1. Nd2Ni3As4 (C222, no. 21): a learned potential, at 300 K with vibrations, on a structure that the potential relaxed and DFT didn't mean atomic volume at T = 300 K from a machine-learned force field with lattice vibrations 17.71 Å³ per atom
2. NbV2P (P42/mmc, no. 131): a learned potential, at 300 K with vibrations, on a structure that the potential relaxed and DFT didn't mean atomic volume at T = 300 K from a machine-learned force field with lattice vibrations 13.77 Å³ per atom
3. YSi (Pnma): a learned potential, at 300 K with vibrations, on a structure that the potential relaxed and DFT didn't mean atomic volume at T = 300 K from a machine-learned force field with lattice vibrations 24.37 Å³ per atom
4. Na7Pt3 (P63mc, no. 186): a learned potential, at 300 K with vibrations, on a structure that the potential relaxed and DFT didn't mean atomic volume at T = 300 K from a machine-learned force field with lattice vibrations 24.41 Å³ per atom
5. NdNi2As2 (I4/mmm, no. 139): a learned potential, at 300 K with vibrations, on a structure that the potential relaxed and DFT didn't mean atomic volume at T = 300 K from a machine-learned force field with lattice vibrations 16.46 Å³ per atom; vs measured: NdNi2As2 (P4/nmm): volume 16.15 Å³/atom (diffraction)
6. Li3BiTe3 (R-3, no. 148): a learned potential, at 300 K with vibrations, on a structure that the potential relaxed and DFT didn't mean atomic volume at T = 300 K from a machine-learned force field with lattice vibrations 28.94 Å³ per atom
7. Ca4ScRh6P6 (Im-3m): a learned potential, at 300 K with vibrations, on a structure that the potential relaxed and DFT didn't mean atomic volume at T = 300 K from a machine-learned force field with lattice vibrations 16.52 Å³ per atom
8. K3ScB2O6 (Pnnm, no. 58): a learned potential, at 300 K with vibrations, on a structure that the potential relaxed and DFT didn't mean atomic volume at T = 300 K from a machine-learned force field with lattice vibrations 13.44 Å³ per atom
9. Zr3Mo2Ge3B (P63/mcm, no. 193): a learned potential, at 300 K with vibrations, on a structure that the potential relaxed and DFT didn't mean atomic volume at T = 300 K from a machine-learned force field with lattice vibrations 15.98 Å³ per atom
10. Cr2Ni3B4 (Immm, no. 71): a learned potential, at 300 K with vibrations, on a structure that the potential relaxed and DFT didn't mean atomic volume at T = 300 K from a machine-learned force field with lattice vibrations 8.68 Å³ per atom
11. HoPd5Ge3 (Amm2): a learned potential, at 300 K with vibrations, on a structure that the potential relaxed and DFT didn't mean atomic volume at T = 300 K from a machine-learned force field with lattice vibrations 16.24 Å³ per atom
12. LaY2Tc (Pnma, no. 62): a learned potential, at 300 K with vibrations, on a structure that the potential relaxed and DFT didn't mean atomic volume at T = 300 K from a machine-learned force field with lattice vibrations 28.13 Å³ per atom
13. Zr3Nb2Al3B (P63/mcm, no. 193): a learned potential, at 300 K with vibrations, on a structure that the potential relaxed and DFT didn't mean atomic volume at T = 300 K from a machine-learned force field with lattice vibrations 17.48 Å³ per atom
14. Ca4Rh6TlP6 (Im-3m, no. 229): a learned potential, at 300 K with vibrations, on a structure that the potential relaxed and DFT didn't mean atomic volume at T = 300 K from a machine-learned force field with lattice vibrations 17.36 Å³ per atom
15. Ni3MnO4 (R-3m): a learned potential, at 300 K with vibrations, on a structure that the potential relaxed and DFT didn't mean atomic volume at T = 300 K from a machine-learned force field with lattice vibrations 9.56 Å³ per atom
16. AlSiCN (P3m1): a learned potential, at 300 K with vibrations, on a structure that the potential relaxed and DFT didn't mean atomic volume at T = 300 K from a machine-learned force field with lattice vibrations 10.42 Å³ per atom
17. LiFe2Co2P12 (C2/m, no. 12): a learned potential, at 300 K with vibrations, on a structure that the potential relaxed and DFT didn't mean atomic volume at T = 300 K from a machine-learned force field with lattice vibrations 13.68 Å³ per atom
18. YPdSn (F-43m, no. 216): a learned potential, at 300 K with vibrations, on a structure that the potential relaxed and DFT didn't mean atomic volume at T = 300 K from a machine-learned force field with lattice vibrations 23.73 Å³ per atom
19. BaOs4Bi12 (Im-3, no. 204): a learned potential, at 300 K with vibrations, on a structure that the potential relaxed and DFT didn't mean atomic volume at T = 300 K from a machine-learned force field with lattice vibrations 27.17 Å³ per atom
20. PrNi5As3 (Cmcm, no. 63): a learned potential, at 300 K with vibrations, on a structure that the potential relaxed and DFT didn't mean atomic volume at T = 300 K from a machine-learned force field with lattice vibrations 14.69 Å³ per atom
21. Zr5CuBi3 (P63/mcm, no. 193): a learned potential, at 300 K with vibrations, on a structure that the potential relaxed and DFT didn't mean atomic volume at T = 300 K from a machine-learned force field with lattice vibrations 21.51 Å³ per atom; vs measured: volume 22.81 Å³/atom (293 K, diffraction)
22. Zr3Ti2NiSb3 (P63/mcm, no. 193): a learned potential, at 300 K with vibrations, on a structure that the potential relaxed and DFT didn't mean atomic volume at T = 300 K from a machine-learned force field with lattice vibrations 19.25 Å³ per atom
23. TaRhGe (Pnma, no. 62): a learned potential, at 300 K with vibrations, on a structure that the potential relaxed and DFT didn't mean atomic volume at T = 300 K from a machine-learned force field with lattice vibrations 15.20 Å³ per atom
24. RhZr3Te3 (P63/m, no. 176): a learned potential, at 300 K with vibrations, on a structure that the potential relaxed and DFT didn't mean atomic volume at T = 300 K from a machine-learned force field with lattice vibrations 28.52 Å³ per atom
25. double perovskite Ba2CoMoO6: a learned potential, at 300 K with vibrations, on a structure that the potential relaxed and DFT didn't mean atomic volume at T = 300 K from a machine-learned force field with lattice vibrations 13.18 Å³ per atom; vs measured: volume 13.22 Å³/atom (diffraction)
26. Ni3Zn3Si4 (Im-3m, no. 229): a learned potential, at 300 K with vibrations, on a structure that the potential relaxed and DFT didn't mean atomic volume at T = 300 K from a machine-learned force field with lattice vibrations 13.55 Å³ per atom
27. Dy3Hg3Sn2 (Cmcm, no. 63): a learned potential, at 300 K with vibrations, on a structure that the potential relaxed and DFT didn't mean atomic volume at T = 300 K from a machine-learned force field with lattice vibrations 24.78 Å³ per atom
28. Li2CrO3 (Fddd, no. 70): a learned potential, at 300 K with vibrations, on a structure that the potential relaxed and DFT didn't mean atomic volume at T = 300 K from a machine-learned force field with lattice vibrations 8.42 Å³ per atom
29. TiP2S6 (Fdd2, no. 43): a learned potential, at 300 K with vibrations, on a structure that the potential relaxed and DFT didn't mean atomic volume at T = 300 K from a machine-learned force field with lattice vibrations 24.44 Å³ per atom; vs measured: volume 24.13 Å³/atom (diffraction)
30. DyRhBi (F-43m, no. 216): a learned potential, at 300 K with vibrations, on a structure that the potential relaxed and DFT didn't mean atomic volume at T = 300 K from a machine-learned force field with lattice vibrations 23.95 Å³ per atom
31. LiAu2Ga4 (R-3m, no. 166): a learned potential, at 300 K with vibrations, on a structure that the potential relaxed and DFT didn't mean atomic volume at T = 300 K from a machine-learned force field with lattice vibrations 17.04 Å³ per atom
32. MgZn2 (P6/mmm, no. 191): a learned potential, at 300 K with vibrations, on a structure that the potential relaxed and DFT didn't mean atomic volume at T = 300 K from a machine-learned force field with lattice vibrations 17.24 Å³ per atom; vs measured: MgZn2 (P63/mmc): volume 16.23 Å³/atom (diffraction)